How well do first-principles methods describe Sc6WO12 (R-3)?

### Volume
| source | value | notes |
|---|---|---|
| PET-OMAD-S (machine-learned potential) | 11.2 Å³/atom | calculated |
| r²SCAN+rVV10 | 11.24 Å³/atom | calculated |
| r²SCAN | 11.33 Å³/atom | calculated |
| HISS | 11.22 Å³/atom | calculated |
| r²SCAN+D3(BJ) | 11.22 Å³/atom | calculated |
| PET-OMAD-S+D3(BJ) (machine-learned potential) | 10.99 Å³/atom | calculated |
| PET-OMat-S+D3(BJ) (machine-learned potential) | 11.45 Å³/atom | calculated |
| HSE | 11.29 Å³/atom | calculated |
| GGA-PBEsol | 11.18 Å³/atom | calculated |
| vdW-DF2 | 12.1 Å³/atom | calculated |
| PET-MAD-S 1.6 (machine-learned potential) | 11.32 Å³/atom | calculated |
| MACE-MPA-0 (machine-learned potential) | 11.74 Å³/atom | calculated |
| MS1 | 11.6 Å³/atom | calculated |
| DFT-LDA | 10.9 Å³/atom | calculated |
| measured | 11.64 Å³/atom | diffraction |

### Lattice constant c
| source | value | notes |
|---|---|---|
| HSE | 8.716 Å | calculated |
| r²SCAN | 8.753 Å | calculated |
| measured | 8.82 Å | diffraction |

### Formation energy
| source | value | notes |
|---|---|---|
| vdW-DF2 | -3.661 eV/atom | calculated |
| r²SCAN+D3(BJ) | -3.611 eV/atom | calculated |
| r²SCAN+rVV10 | -3.618 eV/atom | calculated |
| MS1 | -3.422 eV/atom | calculated |
| SCAN+rVV10 | -3.664 eV/atom | calculated |
| GGA-PBEsol | -3.385 eV/atom | calculated |
| r²SCAN | -3.56 eV/atom | calculated |
| HSE | -3.413 eV/atom | calculated |
| measured | -6577.2 kJ/mol, or -3.5878 eV/atom | formation enthalpy |